Calculated properties

Formula; Symmetry; System; observed; Functional; Remark; Volume per atom [Å³ per atom]
h-BN-type MgO; -; at 4 GPa; MgO (Fm-3m) at ambient pressure: volume = 9.34 Å³/atom (diffraction); PBEsol; -; 10.8
orthorhombic TaWN₂; Imm2; +1% biaxial strain in the (001) plane; -; PBE; -; 10.8
orthorhombic RhAl₅; Amm2; +1.5% uniaxial strain along [010]; -; MACE-MPA-0 (machine-learned potential); -; 15.1
orthorhombic Ag₂CuAl₂; Immm; -0.5% biaxial strain in the (001) plane; -; EAM (force field); doubtful: it relaxed to a cell whose proportions differ from the given one's by over 8%; 15.8
cubic KGaHg₂; F4̄3m; -; -; WC; -; 24.7
trigonal CuNiSe₂; P3m1; +1% biaxial strain in the (0001) plane; -; PBEsol; -; 18.2
rhombohedral Sn₂SeS₃; R3̄m; -; -; r2SCAN; -; 24.5
monoclinic TiTa₂NbC₄; Cm; -3% biaxial strain in the (010) plane; -; SevenNet-l3i5 (machine-learned potential); -; 10.6
orthorhombic Fe₃Co₄Ni₅; Pmmm; -; -; EAM (force field); -; 11.2
tetragonal GeSb₂Te₄; I4̄m2; -; -; PBEsol; -; 30.5
Ga4AsSb3; Amm2; Amm2 order with 42% unlike pairs; -; MACE-MPA-0 (machine-learned potential); -; 28.3
tetragonal CdZn₄S₅; I4̄m2; -; -; PBE; -; 21.3
orthorhombic Pb₃Ge₅; C222; -; -; SevenNet-l3i5 (machine-learned potential); -; 24.8
cubic BaB₆; Pm3̄m; -; volume = 11.11 Å³/atom (diffraction); MS2; -; 11.0
3C-SiC; F4̄3m; +1% biaxial strain in the (111) plane; unstrained SiC (F-43m): volume = 10.35 Å³/atom (diffraction); CHGNet 0.3.0 (machine-learned potential); -; 10.6
monoclinic MnPtNi₂; C2/m; -; -; MACE-MPA-0 (machine-learned potential); -; 12.9
monoclinic Si₆CSn₅; Cm; +2.4% uniaxial strain along [100]; -; PBE; -; 22.4
bcc Ag; -; -; Ag (Fm-3m): volume = 17.06 Å³/atom (diffraction); PBE; -; 17.9
tetragonal K₂AgF₄; I4/mmm; -1.5% biaxial strain in the (110) plane; unstrained K2AgF4 (Cmce): volume = 17.95 Å³/atom (200 K, diffraction); vdW-DF-C09; -; 17.0
tetragonal BaSnO₂; P4mm; -; -; optB88-vdW; -; 19.4
orthorhombic GeSiCSn; Pmm2; at 4.5 GPa; -; PBEsol; -; 17.1
B1 TiC; -; at 12 GPa; TiC (Fm-3m) at ambient pressure: volume = 10.13 Å³/atom (diffraction); GFN1-xTB (tight binding); -; 9.4
YScSi2O7; C2; +3.6% biaxial strain in the (001) plane; -; PBEsol; -; 12.5
CdHgSe2; P3m1; -0.5% biaxial strain in the (0001) plane; -; PBEsol; -; 28.8
trigonal Te; P3₁21; -1.5% biaxial strain in the (10-10) plane; unstrained Te (P3121): volume = 33.99 Å³/atom (diffraction); PBEsol; -; 32.7
TaMoCuAl5; P4/mmm; -1% biaxial strain in the (001) plane; -; SevenNet-0 (machine-learned potential); -; 15.1
beta-CaGe₂; -; -; -; LDA; -; 22.2
1T-TiTe₂; P3̄m1; -; volume = 26.76 Å³/atom (diffraction); r2SCAN+rVV10; -; 27.3
hexagonal Ga₃PAs₂; P6₃mc; -; -; PET-MAD-S 1.6 (machine-learned potential); -; 21.9
orthorhombic TiSiO₄; Cmmm; -1.6% biaxial strain in the (010) plane; -; PET-OMat-S (machine-learned potential); -; 9.1
LiNbO3-type ZnTiO₃; R3c; -; -; rigid-ion Morse (force field); -; 10.1
orthorhombic NbVN₂; Pmm2; -; -; LAK; -; 10.1